At the GGA-PBE level, Li6Hf2O7 in C2/c (+3% biaxial strain in the (001) plane, other dimensions held) (remark: doubtful) shows a harmonic average of the effective mass of holes over crystal directions of 1.429 mₑ.

According to GGA-PBEsol, AuGa3 in Amm2 (+1.5% biaxial strain in the (001) plane) has a volume of 18 A^3/atom.

At the GGA-PBE level, a sheet of NbWReS6 (+1% uniaxial strain in its plane, at right angles to a shortest lattice vector, other dimensions held) shows a mean nearest-neighbour (NN) spacing of 2.417 Å, a height difference Δz between the highest and lowest atoms of 3.200 Å, a shortest Nb–neighbor distance in the first coordination shell of 2.464 Å and a longest Nb bond length in the first coordination shell of 2.468 Å.

At the rSCAN level, a nanosheet of CrMoO6 (biaxial in-plane strain ε = +0.5%) shows a harmonic average of the effective mass of holes over crystal directions of 1.222 mₑ.

At the PW91 level, InGa2P3 in No. 156 shows a theoretical minimum vertical band gap of 0.755 eV.

According to HSE06 hybrid DFT, a sheet of WSSe (remark: doubtful) has a work function φ of 4.9 eV.

According to GGA-PBEsol, ordered GeSe0.25S0.75 in No. 221 (remark: without LO-TO splitting) has a maximum zone-center phonon frequency (no LO-TO splitting) of 146 1/cm.

At the r2SCAN meta-GGA level, ordered Cd0.5Hg0.5S0.5Te0.5 in No. 123 shows a near-Fermi-level density of states (DOS, window half-width ≈ 0.2 eV) of 0.212 states/eV per atom and an avg. Fermi velocity vF of 8.173 10⁵ m/s.

At the MACE-MPA-0+D3(BJ) (machine-learned potential) level, In4Sb3P in P-43m (+0.75% uniaxial strain along [110]) shows a volume of 32 A^3/atom.

At the vdW-DF-cx level, TaVNb2O10 in Cm (at 10 GPa) shows a harmonic average of the effective mass of holes over crystal directions of 1.814 mₑ.

According to GGA-PBEsol, Ti2RuAl in No. 123 has a theoretical band-gap energy of 0.0 eV.

At the MACE-MPA-0 (machine-learned potential) level, Cr2VTe4 in No. 12 (-1% biaxial strain parallel to (001)) shows a volume of 24 A^3/atom.

In experiments on NiSi2 (Fm-3m), the volume is 13.17 Å³/atom (diffraction). At the GGA-PBEsol level, NiSi2 in Fm-3m shows a volume of 13 A^3/atom.

In the lab, unstrained SnO2 (tetragonal, P42/mnm) shows a = 4.761, c = 3.201 Å (polycrystal, minority phase in sintered SnTe pellet, powder XRD Rietveld) and a density of 6950 kg/m³ (293 K). According to r2SCAN meta-GGA, tetragonal rutile SnO2 (-1.6% biaxial strain parallel to (001)) has a unit cell dimension a of 4.684 Å, a lattice parameter c of 3.239 Å, a density ρ of 7.045 g cm⁻³, a mean nearest-neighbour (NN) spacing of 2.028 Å, a shortest Sn–neighbor distance in the first coordination shell of 2.028 Å and a longest Sn bond length in the first coordination shell of 2.067 Å.

At the GGA-PBE level, ordered Al0.5In0.5CuO2 in No. 164 shows a theoretical band-gap energy of 0.5 eV.

At the GFN1-xTB (tight binding) level, Ga2Al2As3Bi in No. 6 (+1.5% biaxial strain parallel to (001)) shows a strain energy per atom of 3.191 meV atom⁻¹ and a mean in-plane stress (negative in compression) of 1.245 GPa.

At the MACE-MPA-0 (machine-learned potential) level, ordered CdSe0.25Te0.75 in No. 156 (+2% biaxial strain parallel to (0001)) shows a strain energy per atom of 5.529 meV atom⁻¹ and a mean in-plane stress (negative in compression) of 1.232 GPa.

According to rev-vdW-DF2, CrNbSe4 in No. 187 (remark: doubtful) has a formation energy per atom of -0.6 eV/atom.

According to PET-OMAD-S (machine-learned potential), CdBeSSe in No. 156 has a volume of 21 A^3/atom.

According to GGA-PBE, In3GaP4 in P-4m2 (-0.8% biaxial strain in the (001) plane) (remark: without LO-TO splitting) has a maximum zone-center phonon frequency (no LO-TO splitting) of 337 1/cm.

At the HSE06@PBE level, LiNO3 in No. 167 shows a theoretical minimum vertical band gap of 5.524 eV.

In the lab, Cr (Im-3m) shows a shear modulus of 120 GPa (bcc), a Young's modulus of 289 GPa (293 K), a C11 of 350 GPa (bcc, single crystal, 298 K) and a C12 of 67.8 GPa (bcc, single crystal, 298 K). At the r2SCAN meta-GGA level, alpha-Cr shows a near-Fermi-level density of states (DOS, window half-width ≈ 0.2 eV) of 0.600 states/eV per atom, an avg. Fermi velocity vF of 5.662 10⁵ m/s, a G_Hill of 140.8 GPa, a modulus of elasticity (Hill average) of 361.6 GPa, a stiffness matrix element C11 of 542.8 GPa and a stiffness matrix element C12 of 147.6 GPa.

According to SevenNet-l3i5+D3(BJ) (machine-learned potential), ordered Sc0.25Ga0.25Al0.5N in No. 111 (under +1.5% shear between [001] and [100]) has a strain energy per atom of 0.835 meV atom⁻¹ and a shear stress component of 1.536 GPa.

According to GGA-PBEsol, ordered Cd0.5Zn0.5O in No. 156 (-2% [0001] uniaxial strain) has a softest optical mode frequency at q = 0 (negative if unstable) of 32.41 1/cm.

According to GGA-PBEsol, ordered MgGe0.5Si0.5N2 in No. 7 has a volume of 11 A^3/atom.

At the PET-OMat-S (machine-learned potential) level, FeRuCo2Ni2 in No. 6 shows a volume of 12 A^3/atom.

According to SevenNet-0 (machine-learned potential), PdTeSe in No. 14 (+1.6% [001] uniaxial strain) (remark: doubtful: this method may have relaxed the cell to another structure than the given one) has a strain energy per atom of 0.344 meV atom⁻¹ and a uniaxial normal stress (compression negative) of 0.297 GPa.

According to GFN1-xTB (tight binding), ordered Si0.25Ge0.75 in No. 187 (+1% [1-100] uniaxial strain) has a softest optical mode frequency at q = 0 (negative if unstable) of 44.12 1/cm.

According to r2SCAN meta-GGA, ordered Ge0.625Si0.375 in No. 8 (+3% biaxial strain parallel to (001)) has a longest Si bond length in the first coordination shell of 2.459 Å and an out-of-plane strain normal to (001) of -1.661 %.

According to r2SCAN meta-GGA, NbSiC2 in No. 156 has a near-Fermi-level density of states (DOS, window half-width ≈ 0.2 eV) of 0.209 states/eV per atom.

At the PET-OMat-S (machine-learned potential) level, ZrTi6PtSi8 in No. 6 shows a G_Hill of 65.27 GPa, a modulus of elasticity (Hill average) of 169.1 GPa, a νH of 0.295, a speed of sound (longitudinal, polycrystalline) of 6.448 km/s, a transverse elastic wave velocity in the polycrystal of 3.477 km/s and a θD from elastic constants of 465.0 K.

According to rev-vdW-DF2, NiBrI in No. 160 (-2% biaxial strain parallel to (0001)) has an out-of-plane strain normal to (0001) of 1.374 %.